First-principles data

Pb4Si7C (P3m1) / vdW-DF / density of electronic states g(E) within roughly 0.4 eV on either side of the Fermi level 0.193 states/eV per atom
FeCo4Al5 (P4/mmm) / PET-OMat-S (machine-learned potential) / elastic stiffness constant C44 139.6 GPa / νH 0.246 / polycrystalline longitudinal sound velocity 7.232 km s⁻¹ / transverse wave speed cT in a polycrystalline solid 4.199 km s⁻¹ / θD from the mean sound velocity 612.3 K
TiCo5 (Cm) / EAM (force field) / V/N 12.1 Å³/atom
Mg4ZnCdO6 (C2), +2% uniaxial strain along [010] / PBEsol+D3(BJ) / theoretical bandgap 2.00 eV
Ni2AgCu2 (I4mm) / EAM (force field) / minimum optical phonon frequency ω_min at the Γ point (imaginary modes negative) 75.87 cm-1
MnPd (P4/mmm), +2% biaxial strain in the (001) plane / r²SCAN (remark: not the ground state; doubtful: it relaxed to a cell whose proportions differ from the given one's by over 8%) / density of electronic states g(E) within roughly 0.2 eV on either side of the Fermi level 0.485 states/eV per atom / Fermi-surface average of vF 6.381 10⁵ m/s / spin polarization around the Fermi energy -38.98 % / max. atomic spin moment ms 4.150 Bohr magnetons / strain energy per atom 3.677 meV atom⁻¹ / mean in-plane stress σ∥ (positive = tensile) 0.299 GPa; vs lab value: unstrained MnPd (CuAuI type, P4/mmm): ordered moment = 4.4 μB (for Mn, 298 K, neutron diffraction)
CoNiMn2 (P-6m2), on the lattice of CoNiPt2 / GGA-PBEsol / theoretical bandgap 0.00 eV
MgAg5Al4 (P4/mmm) / r²SCAN (remark: doubtful: it relaxed to a cell whose proportions differ from the given one's by over 8%) / enthalpy of formation -0.02 eV/atom
Fe3Co3Pt2 (Fmmm), -0.75% biaxial strain in the (010) plane / r²SCAN (remark: doubtful: it relaxed to a cell whose proportions differ from the given one's by over 8%) / V/N 12.6 Å³/atom
BaErP2O8 (P-3m1) / HSE06 (remark: doubtful) / effective mass of electrons 2.80 m0
C4H9PO4S (Pc) / HSE06+D3(BJ) / theoretical Eg^dir 5.433 eV / harmonic average of the effective mass of holes over crystal directions 1.708 m0
PtSi2 (Pnnm), on the lattice of PtGe2 / rev-vdW-DF2 / θD from the mean sound velocity 326.4 K
TaTiCoIn (P4mm), on the lattice of HfTiCoIn / GGA-PBEsol / density of electronic states g(E) within roughly 0.2 eV on either side of the Fermi level 0.926 states/eV per atom / Fermi-surface average of vF 2.416 10⁵ m/s / spin polarization around the Fermi energy -4.01 % / max. atomic spin moment ms 0.841 Bohr magnetons / magnetocrystalline anisotropy K per atom (K > 0 for an easy axis) 0.062 meV atom⁻¹ / uniaxial magnetocrystalline anisotropy constant Ku (positive for easy axis) 0.592 MJ/m³
Ba2GaVO6 (Fm-3m) / r²SCAN / effective mass of electrons 1.75 m0
NbTe (P63/mmc) / GGA-PBEsol / density of electronic states g(E) within roughly 0.2 eV on either side of the Fermi level 0.723 states/eV per atom / Fermi-surface average of vF 4.543 10⁵ m/s / Voigt–Reuss–Hill shear modulus 68.50 GPa / Young's modulus (Voigt–Reuss–Hill average) 174.8 GPa / elastic stiffness constant C11 168.7 GPa / elastic stiffness constant C12 80.64 GPa
H2Ca2O3 (P-3m1) / rev-vdW-DF2 / D_calc 2.580 g/cm^3 / mean nearest-neighbour distance 1.572 Å / unit-cell edge length a 3.484 Å / unit-cell parameter c 7.968 Å / mean distance d_avg of the 6 nearest atoms from the Ca site 2.387 Å
CaTiH4 (R-3m) / GGA-PBEsol / D_calc 2.782 g/cm^3 / mean nearest-neighbour distance 1.953 Å / unit-cell edge length a 3.344 Å / unit-cell parameter c 17.00 Å / mean distance d_avg of the 8 nearest atoms from the Ca site 2.211 Å
Sc2Se (P63mc) / MS-B86bl / density of electronic states g(E) within roughly 0.2 eV on either side of the Fermi level 1.096 states/eV per atom
Cd4SSeTe2 (C2/m) / r²SCAN / mean distance d_avg of the 6 nearest atoms from the Cd site 2.924 Å
Ga2AlN3 (P3m1) / evGW0@r²SCAN / theoretical bandgap 4.20 eV; vs lab value: Ga2AlN3 (alloy, P63mc): band gap = 4.09 eV (film, photoluminescence peak)
Ta2WMoCo8 (P3m1) / r²SCAN / transverse wave speed cT in a polycrystalline solid 2.576 km s⁻¹ / θD from the mean sound velocity 370.0 K
Sn2Ge13Si (P3m1), +3.6% shear strain between [0001] and [11-20] / r²SCAN / mean nearest-neighbour distance 2.468 Å / minimum distance from Si to its nearest neighbors 2.428 Å / longest Si bond length in the first coordination shell 2.481 Å
Ru7Rh2Ni (P3m1), -4.5% biaxial strain in the (0001) plane / HISS / density of electronic states g(E) within roughly 0.2 eV on either side of the Fermi level 0.615 states/eV per atom / strain energy per atom 137.1 meV atom⁻¹ / mean in-plane stress σ∥ (positive = tensile) -42.32 GPa
Hf4AuCdC2 (P-6m2) / WC / density of electronic states g(E) within roughly 0.2 eV on either side of the Fermi level 0.556 states/eV per atom
CaTiGe2O7 (C2) / HSE06 / unit-cell edge length a 6.865 Å / lattice parameter b 8.464 Å / unit-cell parameter c 4.777 Å / D_calc 4.204 g/cm^3 / mean nearest-neighbour distance 1.802 Å / β (conventional cell) 100.7 °
TiAgGe2 (P4/nmm) / GGA-PBEsol (remark: without LO-TO splitting) / ω_max(Γ) 239 cm-1
Ba2Pt4CuGe3 (P-4m2), on the lattice of Ba2Au4CuGe3 / WC / density of electronic states g(E) within roughly 0.2 eV on either side of the Fermi level 0.570 states/eV per atom
MgHg3S4 (R3m), +4.5% biaxial strain in the (11-20) plane / SevenNet-0 (machine-learned potential) / strain energy per atom 23.66 meV atom⁻¹ / mean in-plane stress σ∥ (positive = tensile) 3.307 GPa
PuSn (Fm-3m) / HSE06 (remark: not the ground state; doubtful; without LO-TO splitting) / ω_max(Γ) 129 cm-1
C4H9NS3 (P212121) / DD-PBE0 / theoretical Eg^dir 3.912 eV
Hf2Zr2S7Se (P3m1), +2% uniaxial strain along [0001], other dimensions held / r²SCAN+D3(BJ) / harmonic average of the effective mass of holes over crystal directions 0.332 m0 / strain energy per atom 0.798 meV atom⁻¹ / applied uniaxial stress (σ > 0 for tension) 0.648 GPa
Zr2Co2Li (Immm), -3% uniaxial strain along [010] / MS2 / strain energy per atom 6.195 meV atom⁻¹ / applied uniaxial stress (σ > 0 for tension) -4.085 GPa